Simulation summary

Bi2S2Te [I4/mmm] by DFT (r2SCAN) => formation energy -0.16 eV per atom
Ag2F3 [R-3c], initially R-3 by hybrid DFT (HSE06) (remark: doubtful: the run may have ended in a false, metastable or unconverged electronic or spin state) => theoretical band gap 0.00 eV
ordered Ta0.5Nb0.5VSe3 [R3] by DFT (r2SCAN) => net magnetic moment 0.37 μB per atom
hexagonal SrNiO3 [P63/mmc], +3% uniaxial strain along [1-100] by DFT-PBEsol => theoretical band gap 1.05 eV
beryllium diphosphide (BeP2) [P2_1/c], at 5 gigapascals by DFT (LDA) => theoretical smallest direct gap 0.925 eV
GaZn2LiS4 [I-42m], under biaxial strain of -0.8% in the (100) plane by B1WC => theoretical band gap 3.56 eV
TlCuTe2 [P-4m2] by DFT-PBEsol => bulk modulus 46 GPa
CaGeTe2 [Fd-3m] by PET-OMAD-S (machine-learned potential) => shear modulus (Hill average) 27.78 GPa, Young's modulus (Hill average) 68.42 GPa, highest zone-centre vibration of the computed cell 201.8 cm⁻¹, energy relative to the R-3m order -0.391 meV/atom, Poisson's ratio (Hill average) 0.232, longitudinal speed of sound in a polycrystal 3.878 km/s
Pd2Mo3 [I4/mmm] by hybrid DFT (HSE06) (remark: doubtful: it includes the strain energy of another functional's geometry) => formation energy 0.08 eV per atom
Cs3SbF6 [R3], fixed Rb3SbF6 cell by hybrid DFT (HSE06) => theoretical band gap 5.88 eV
SrCaAg2O4 [C2/c] by hybrid DFT (HSE06) => formation energy -1.49 eV per atom
Ga4B3As7 [R3m] by DFT (r2SCAN) => volume 18.8 Å³ per atom
Ag4Au5Mn [P2/m] by WC (remark: not the ground state) => net magnetic moment 0.42 μB per atom
In3HgSr [I4mm] by DFT (r2SCAN) => density of states within about 0.2 eV of the Fermi level 0.235 states/eV per atom
PbGaKS4 [I-4], fixed KGaSnS4 cell by DFT-PBEsol => theoretical band gap 1.85 eV
Li4Ta3NbO12 [Im-3m] by DFT (r2SCAN) => theoretical band gap 2.60 eV [experiment: LiNb0.25Ta0.75O3 (alloy, R3c): band gap = 4.18 eV (diffuse reflectance)]
ordered ScGa2Al0.5In0.5O6 [C2], uniaxial strain ∥ [100]: -1% by hybrid DFT (HSE06) => theoretical smallest direct gap 4.576 eV
Zn2NiIr2Ti3Si [Amm2] by DFT (r2SCAN) => theoretical band gap 0.00 eV
ordered PbNb0.5Ta0.5O3 [P4/mmm], at 4 gigapascals by rSCAN => density of states within about 0.2 eV of the Fermi level 0.408 states/eV per atom
ZnV2O4 [I41/amd], +3% biaxial strain in the (001) plane by DFT-PBEsol => theoretical band gap 0.00 eV
HgCd7S6Se2 [P3m1] by PBEsol+U => volume 25.7 Å³ per atom
Cu4Pd2Co [R3m], fixed CoPd2Ni4 cell by DFT-PBEsol => density of states within about 0.2 eV of the Fermi level 0.628 states/eV per atom, spin polarisation near the Fermi level -42.11 %, largest spin moment on one atom 1.673 μB
Ga2ZnGeN4 [I-42m] by DFT (r2SCAN) => volume 11.4 Å³ per atom
carbon diselenide (CSe2) [Cmce], at 3 gigapascals by DFT (r2SCAN) => mean electron effective mass 0.72 electron masses